formula, symmetry, system, functional, remark, result, experiment
Cu3Sn, I4/mmm, -, GGA-PBEsol, -, electronic density of states near the Fermi level (within about 0.4 eV) 0.293 states/eV per atom, -
ordered GaTe0.5S0.5, -, "neutral vacancy on the sulfur sublattice in a sheet, 48-atom cell", HISS, -, computed width of the largest electronic gap close to E_F 1.371 eV; computed HOMO-LUMO energy gap ΔE_HL 1.371 eV, -
GdAlO3, R-3c, "neutral gadolinium on the aluminum site, 40-atom cell", BEEF-vdW, -, net μ_spin per cell 63 μB; largest local magnetic moment (spin contribution) 6.760 μB, -
Cu2AgInTiSe4, P-42m, -, MACE-MPA-0 (machine-learned potential), -, highest Γ-point phonon frequency of the simulation cell 291.5 1/cm, -
BaCa2Mg2In2, R-3m, -, GGA-PBEsol, -, formation energy from the elements -0.31 eV atom⁻¹, -
K2Ag2ZrTe4, C2, -, HSE, -, computed width of the largest electronic gap close to E_F 1.928 eV; computed HOMO-LUMO energy gap ΔE_HL 1.928 eV, -
Nb6CuP2, P-62m, -, MS-PBEl, -, electronic density of states near the Fermi level (within about 0.4 eV) 0.741 states/eV per atom, -
GeTe, P21, -, LDA, -, atomic volume 28.9 A^3/atom, GeTe (Fm-3m): volume 27.27 Å³/atom (diffraction)
ordered InP0.6Sb0.4, C2, -, PET-OMAD-S (machine-learned potential), without LO-TO splitting, highest Γ-point phonon frequency 316 1/cm, -
RbSrCl2Br, P4/mbm, "(100) surface, 3.8 Å film", HSE, -, E_vac − E_CBM 1.93 eV, -
Na2PdH6, Fm-3m, -, HSE12s, -, computed band gap 3.92 eV, -
BaZrO3, R-3c, "hafnium at the zirconium position, 1 in 6", r²SCAN, -, cell parameter a 5.941 Å; cell parameter along the c axis 14.55 Å; average of the 6 shortest interatomic distances from the doping site 2.089 Å; change in cell volume per atom -0.303 %, -
Al4Zr2C5, C2/m, "molybdenum at the zirconium position, 1 in 6", revTPSS, doubtful: it includes the strain energy of another functional's geometry, substitution energy E_sub 2.28 eV, -
ordered Hf0.25Ti0.75Se2, P1, -, GGA-PBEsol, -, atomic volume 20.3 A^3/atom, -
1T-HfS2, -, "zinc at the hafnium position, 1 in 9", r2SCAN+D3(BJ)-ATM, -, substitution energy E_sub 6.28 eV, -
CuGaAl, P4/nmm, "(101) surface, 9.9 Å film", LDA, doubtful: it includes the strain energy of another functional's geometry, surface energy 1.30 J/m^2, -
SrPt2Cd4, P42/mnm, "nickel at the platinum position, 1 in 8", r²SCAN, -, substitution energy E_sub 1.53 eV, -
CaFeB, P4/nmm, "neutral B interstitial, 24-atom cell", HSE, -, electronic density of states near the Fermi level (within about 0.4 eV) 0.341 states/eV per atom; spin polarization near the Fermi level 10.49 %; net μ_spin per cell 14.17 μB; largest local magnetic moment (spin contribution) 2.297 μB, -
Na2RhF6, P-31m, -, PBEsol+DMFT, -, max. long-lived d moment (PM state) 0.921 μB; maximum short-time (τ = 0) d-shell moment 1.347 μB, -
Ag2HgGeSSe3, Cm, "bismuth at the germanium position, 1 in 4", MS0, doubtful: it includes the strain energy of another functional's geometry, substitution energy E_sub 1.11 eV, -
Sr2CaCu2, P4/mbm, "cadmium at the calcium position, 1 in 6", r²SCAN, -, cell parameter a 8.084 Å; cell parameter along the c axis 4.495 Å; average of the 4 shortest interatomic distances from the doping site 3.325 Å; change in cell volume per atom -2.171 %, -
ZrCoCu2, I4/mmm, "(100) facet, 5.4 Å film", MS0, -, magnetic moment per atom 0.23 Bohr magnetons per atom, -
Cs2Rb2OBr2, I4/mmm, "neutral vacancy on the bromine sublattice, 35-atom cell", r²SCAN, -, net μ_spin per cell 1 μB; largest local magnetic moment (spin contribution) 0.013 μB, -
CaGeO3, C2/c, "(001) facet, 10.7 Å film", HSE, -, computed band gap 4.56 eV, -
Au3InSbBi, P21/m, -, PET-OMAD-S (machine-learned potential), doubtful: it relaxed to a cell whose proportions differ from the given one's by over 8%, lowest Γ-point phonon frequency excluding acoustic modes (imaginary reported as negative) 25.33 1/cm, -
Ca2Au3InAl4, P-4m2, "germanium at the indium position, 1 in 4", OFR2, -, electronic density of states near the Fermi level (within about 0.4 eV) 0.394 states/eV per atom, -
In4PAs2Sb, P-42m, "neutral antimony on the phosphorus site, 32-atom cell, from the pure elements", LDA, doubtful: it includes the strain energy of another functional's geometry, E_form -0.03 eV, -
Co3Pd, P4/mmm, -, GGA-PBEsol, -, electronic density of states near the Fermi level (within about 0.4 eV) 1.094 states/eV per atom; spin polarization near the Fermi level -65.44 %; largest local magnetic moment (spin contribution) 1.791 μB, -
Co3Cu2, R-3m, -, MEAM (force field), -, elastic constant C44 57.97 GPa; ν_VRH 0.342; polycrystalline longitudinal sound velocity 5.710 km s⁻¹; shear sound speed (polycrystalline) 2.800 km s⁻¹; Θ_D (elastic) 415.0 K, -
SnGeSeTe, R3m, "(010) facet, 4.2 Å film", HISS, doubtful: it includes the strain energy of another functional's geometry, surface energy 0.13 J/m^2, -
MnFeB3, Cmcm, "(001) facet, 8.8 Å film", r2SCAN+rVV10, doubtful: it includes the strain energy of another functional's geometry, surface energy 2.90 J/m^2, -
BaSrSnO4, Cmcm, "sodium at the strontium position, 1 in 6", r²SCAN, -, substitution energy E_sub 4.74 eV, -